Computed values

compound & symmetry & case & functional & remark & result & observed \\
\hline
C2H6Br5SeTa & Cmc2_1 & pressurized to 4 GPa & HSE06+D3(BJ) & - & calculated min. direct gap 2.647 eV & - \\
KLiCrO4 & I-4 & biaxially strained by +2% in the (001) plane & hybrid DFT (HSE06) & - & calculated min. direct gap 4.694 eV; ΔE vs. the undeformed cell 1.254 meV atom⁻¹; average in-plane stress (σ_xx + σ_yy)/2 (tensile > 0) 0.657 GPa & - \\
B6P3AsSb2 & P3m1 & - & hybrid DFT (HSE06) & - & calculated min. direct gap 2.047 eV; m_h* (harmonic average over directions) 0.283 m_e & - \\
KSrCO3F & P-6m2 & biaxially strained by -3% in the (0001) plane & WC & - & calculated min. direct gap 4.436 eV & unstrained KSrCO3F (P-6m2): optical gap = 6.36 eV (single crystal, UV transmission cut-off wavelength) \\
Ga4TeSeS2 & - & 2D sheet, uniaxial strain ε_xx = -1.5%, x ∥ shortest lattice vector & DFT (PBEsol) & - & calculated min. direct gap 1.445 eV & - \\
Al5Sb3Se3 & Pmm2 & +2.4% uniaxial strain along [010], other dimensions held & DFT (r2SCAN) & - & calculated min. direct gap 1.156 eV & - \\
Mg2HgZnS4 & I-42m & shear strain of +1.5% between the [100] and [001] directions & hybrid DFT (HSE06) & - & calculated min. direct gap 2.797 eV; m_h* (harmonic average over directions) 0.507 m_e; ΔE vs. the undeformed cell 0.518 meV atom⁻¹; shear component of the stress tensor 0.487 GPa & - \\
calcite-type ytterbium orthoborate & - & - & TASK & 4f levels left out & calculated min. direct gap 7.652 eV & - \\
C16H8Se3 & P2_12_12_1 & cell parameters taken from C16H8S3 & vdW-DF-cx & - & calculated min. direct gap 2.616 eV & - \\
rhombohedral elemental sulfur & - & pressurized to 1 GPa & GW (G0W0 from r²SCAN) & - & calculated min. direct gap 3.796 eV & - \\
Al6C3N2 & R-3m & under uniaxial strain of -1% in the [1-100] direction & hybrid DFT (HSE06) & - & calculated min. direct gap 1.201 eV & - \\
Cd5SSeTe3 & R3m & biaxially strained by +4.5% in the (0001) plane & hybrid DFT (HSE06) & - & calculated min. direct gap 1.119 eV; ΔE vs. the undeformed cell 28.17 meV atom⁻¹; average in-plane stress (σ_xx + σ_yy)/2 (tensile > 0) 3.136 GPa & - \\
SrAg2SnS3Se & P1 & under uniaxial strain of -1.5% in the [010] direction & hybrid DFT (HSE06) & - & calculated min. direct gap 1.859 eV; ΔE vs. the undeformed cell 0.582 meV atom⁻¹; uniaxial stress (tension positive) -0.443 GPa & - \\
C2H9N11O8 & C2/c & at 1.5 GPa & DD-r²SCANH & - & calculated min. direct gap 6.251 eV & - \\
ordered Hg0.75Mg0.25S & Amm2 & shear strain of +1.2% between the [001] and [010] directions & HSE12 & - & calculated min. direct gap 1.459 eV & - \\
tantalum(IV) oxide (TaO2) & I4_1/a & shear strain of +3% between the [110] and [001] directions & hybrid DFT (HSE06) & - & calculated min. direct gap 1.549 eV; ΔE vs. the undeformed cell 3.449 meV atom⁻¹; shear component of the stress tensor 3.159 GPa & TaO2 (P42/mnm): band gap = 0.3 eV (film, spectroscopic ellipsometry) \\